Computed values

[r2SCAN+rVV10] SnTaS2 in P63/mmc: magnetic moment = 0.0 μB per atom
[HSE06] Tl3AsTe3 in R3m: calculated least direct gap = 0.45 eV, calculated band gap with spin-orbit coupling = 0.17 eV
[optB86b-vdW] BaY2S2F4 in I4mm: formation energy = -3.4 eV per atom
[r2SCAN+rVV10] CuBTe2 in I-42d: magnetic moment = 0.0 μB per atom
[PBEsol] Li4Ni5Al9 in P-3m1: phonon-limited resistivity at 300 K = 8 μΩ cm
[r²SCAN] SrAcAlO4 in C2/m: density = 7.21 g/cm³, energy above competing phases = 14 meV/atom, cohesive energy = 6.30 eV/atom
[vdW-DF-cx] LiSbTeO6 in R3: density = 4.98 g/cm³
[a learned potential, quasi-harmonic to first order, on a structure that the potential relaxed and DFT didn't] cubic Laves phase LuCo2 in Fd-3m: thermal expansion along c at 300 K by a learned potential = 12.0 10⁻⁶/K
[r2SCAN, averaged at 300 K] SrGeN2 in I-42d: mean hole mass = 1.45 mₑ
[r²SCAN] Mg2RuGe in P63/mmc: share of sunlight that a flat surface absorbs = 45 %, plasmonic quality −ε1/ε2 at 633 nm = 0.29, reflectance at 633 nm = 51 %, transmittance of daylight through a film 10 nm thick = 44 %, contrast of the reflectance between polarisations at 633 nm = 34 points, ratio of the second-greatest to the greatest of the three principal plasma energies = 1
[r2SCAN+D4, averaged at 300 K] As4Te5I2 in R-3m: mean hole mass = 0.60 mₑ
[r2SCAN+rVV10] HfClF3 in Cmcm (remark: without LO-TO splitting): highest zone-center phonon = 557 cm⁻¹
[r²SCAN] LiCo2P2 in I4/mmm (remark: the magnetic order is undecided): magnetic moment = 0.1 μB per atom
[r2SCAN+rVV10] BiMgO(BO3) in Pnma: formation energy = -2.3 eV per atom
[r²SCAN] NiAs-type PtSb in P63/mmc: calculated band gap = 0.0 eV; vs experiment: band gap 0 eV (B8_1, a metal, no gap)
[r²SCAN] NaMgIn2 in P4/nmm: volume = 25 Å³ per atom
[r²SCAN] AgYS2 in I41md (remark: without LO-TO splitting): highest zone-center phonon = 297 cm⁻¹
[r²SCAN] K2Ge(IO3)6 in P3: density = 4.23 g/cm³, energy above competing phases = 52 meV/atom, cohesive energy = 3.05 eV/atom
[r2SCAN+rVV10] lanthanum monohydride in R-3m: volume = 22 Å³ per atom
[PBEsol, at 300 K with vibrations] Dy2NiAs2 in R-3m: volume at 300 K with vibrations by PBEsol = 20.02 Å³ per atom
[r2SCAN+rVV10] KHSe in P4mm: calculated band gap = 2.3 eV
[r²SCAN] LiZr2N3 in Immm: formation energy = -1.7 eV per atom
[the Bethe-Salpeter equation (on r2SCAN's bands)] NOCl in Pnma: binding energy of the lowest singlet exciton by the Bethe-Salpeter equation = 2.228 eV, height of the first bright exciton above the lowest singlet = 27 meV, total oscillator strength of the first bright exciton = 0.19 per nm³, best-polarised oscillator strength of the first bright exciton = 0.6 per nm³, splitting between the lowest singlet and triplet excitons = 480.9 meV
[HSE06] tritin tetroxide in P21/c: calculated band gap = 2.8 eV; vs experiment: Sn3O4 (P21/c): band gap 2.46 eV (powder, nanostructure, UV-vis diffuse reflectance)